Computed values

PBE run on tetragonal Mo2MnB2 (space group P4/mbm) finished: calculated lowest unoccupied minus highest occupied band energy on the Brillouin-zone sampling grid (can exceed the band gap, 0 if smaller than 0.1 eV) = 0.00 eV
PBEsol run on SnZnSe2, 2D sheet (remark: doubtful) finished: EA = 3.8 eV
PBE run on monoclinic Ge3Si3N8 (space group Pm) finished: calculated lowest direct band-gap energy E_dir = 3.424 eV
HSEsol run on tetragonal Ca2CdH6 (space group I4/mmm) finished: calculated lowest direct band-gap energy E_dir = 2.226 eV
PBEsol run on Ti2S (space group P-3m1) finished: average DOS within approximately ±0.2 eV of the Fermi level = 0.543 states/eV per atom, average Fermi velocity = 2.212 10⁵ m/s, direction-averaged ωp = 2.217 eV, in-plane Drude plasma frequency = 2.028 eV, Drude plasma energy ħω_p along the c axis = 2.554 eV, ρ0λ averaged over transport directions = 28.08 10⁻¹⁶ Ω m²
PBEsol run on monoclinic GeSi7 (space group Cm), ε_biax = +3.6% in the (001) plane, all other strains zero finished: ⟨dNN⟩ = 2.402 angstrom, shortest Ge–neighbor distance in the first coordination shell = 2.439 angstrom, first-shell Ge bond distance (max.) = 2.480 angstrom
r2SCAN run on monoclinic PdCu5Sn2 (space group Pm), under uniaxial strain of +0.5% in the [100] direction finished: volume per atom = 14 Å3/atom
r2SCAN run on monoclinic Ta3Ag (space group P2/m), at the lattice parameters of Mo3Ag finished: ⟨dNN⟩ = 2.657 angstrom, d_avg (Ta site to first-shell neighbours) = 2.907 angstrom
vdW-DF run on trigonal SnMoS4 (space group P3m1) finished: volume per atom = 23 Å3/atom
PBEsol run on rhombohedral Ti3V3GaGe (space group R3) finished: enthalpy of formation = -0.3 eV per atom
PBE0@PBE run on InGa3O6 (space group R3), -1.6% biaxial strain in the (0001) plane finished: calculated lowest direct band-gap energy E_dir = 4.776 eV; vs observed: In0.5Ga1.5O3 (alloy, monoclinic beta-Ga2O3 type (dominant), C2/m): band gap = 4.55 eV (film)
WC run on monoclinic LuLa4Sc3Si4 (space group C2/m) finished: average DOS within approximately ±0.4 eV of the Fermi level = 1.095 states/eV per atom
HSE06 run on rhombohedral Na2Sr6BiSbO12 (space group R-3) finished: calculated lowest direct band-gap energy E_dir = 3.653 eV
MACE-MPA-0 (machine-learned potential) run on trigonal CuCdGaO3 (space group P3m1) finished: enthalpy of formation = -1.1 eV per atom
PET-OMat-S (machine-learned potential) run on monoclinic Ag3CuIn2Sn2 (space group Pm) (remark: without LO-TO splitting) finished: highest Γ-point phonon frequency = 150 cm^-1
GFN1-xTB (tight binding) run on trigonal Si2CGe (space group P3m1), under uniaxial strain of +2.4% in the [11-20] direction finished: volume per atom = 17 Å3/atom
PBEsol run on trigonal Cu2NCl (space group P3m1) finished: enthalpy of formation = 0.3 eV per atom
PBE+D3(BJ) run on trigonal In2S2Se (space group P-3m1) finished: ρ = 4.610 g/cc, ⟨dNN⟩ = 2.493 angstrom, lattice constant a = 3.959 angstrom, lattice constant c = 9.891 angstrom, mean In-site bond distance (CN = 4) = 2.516 angstrom
optB86b-vdW run on cubic Si4GeC3 (space group P-43m), under uniaxial strain of -0.5% in the [111] direction finished: calculated band gap = 0.0 eV
MACE-MPA-0 (machine-learned potential) run on tetragonal GaAl3Sb4 (space group I-42m) finished: enthalpy of formation = -0.2 eV per atom
PBEsol run on orthorhombic AgNa4Cl5 (space group Immm), (001) in-plane biaxial strain of -4.5% finished: volume per atom = 20 Å3/atom
PBE run on trigonal MgZnO2 (space group P3m1), ε = -2.4% along [11-20], all other strain components zero finished: strain energy = 4.570 meV/atom, uniaxial normal stress (compression negative) = -4.724 GPa
optB88-vdW run on cubic Li2PdIn (space group F-43m), at the lattice parameters of Li2PdAl finished: calculated band gap = 0.0 eV
PBE+D3 run on tetragonal Al3AsSb2 (space group I-4m2) finished: hole eff. mass (directional harmonic avg.) = 0.183 m₀, polycrystalline shear modulus in the Voigt-Reuss-Hill approximation = 33.23 GPa, E_Hill = 83.51 GPa, second-order elastic constant C11 = 107.6 GPa, second-order elastic constant C12 = 22.23 GPa